Calculated properties

| crystal | space group | theory | calculated band gap [eV] | measured |
|---|---|---|---|---|
| CsNbCl$_6$ | R$\bar{3}$m, #166 | DD-r2SCANH with spin-orbit coupling | 4.26 | - |
| chalcopyrite LiInTe$_2$ | - | DD-r2SCANH with spin-orbit coupling | 2.44 | band gap = 1.5 eV (tetragonal, direct) |
| orthorhombic perovskite SrHfO$_3$ | Pnma, #62 | r2SCANh | 5.67 | SrHfO3 (Pnma): band gap = 6.1 eV (film, spectroscopic ellipsometry) |
| KNi$_2$AlO$_6$ | P$\bar{3}$1m, #162 | HSE | 3.30 | - |
| Cs$_2$NaFe$_3$As$_4$ | Ibam, #72 | r²SCAN | 0.24 | - |
| K$_2$CuAuCl$_6$ | P$\bar{1}$, #2 | HSEsol | 1.39 | - |
| BaHgO$_2$ | P6$_3$22, #182 | HSE | 3.80 | - |
| PbSnO3 | R-3 | HSE | 4.31 | PbSnO3 (Fd-3m): band gap = 2.8 eV (powder, UV-vis diffuse reflectance) |